First-principles data

| Formula | Symmetry | Case | Theory | Computed band gap [eV] | lab value |
|---|---|---|---|---|---|
| BiLiNa2 | P6_3/mmc | on the lattice of Na2LiSb | HSE06 | 0.6 | - |
| InZnTi4O2 | P-6m2 | +2.4% biaxial strain in the (10-10) plane | HISS | 0.0 | - |
| NiLa2P2 | I4/mmm | +3% biaxial strain in the (100) plane, other dimensions held | MS2 | 0.0 | - |
| Bi3AsSe6 | R3m | +2% biaxial strain in the (0001) plane | HSE06+D3(BJ) | 0.4 | - |
| alpha-Ti | P63/mmc | -2.4% biaxial strain in the (10-10) plane | TM | 0.0 | unstrained Ti (P63/mmc): band gap = 0 eV (a metal, no gap) |
| Hf3Si5C8 | P3m1 | - | AK13 | 1.1 | - |
| SnHfSi2CGe3 | Cm | - | HSE06 | 0.0 | - |
| CdTiBr6 | R-3 | - | r2SCAN+rVV10 | 1.4 | - |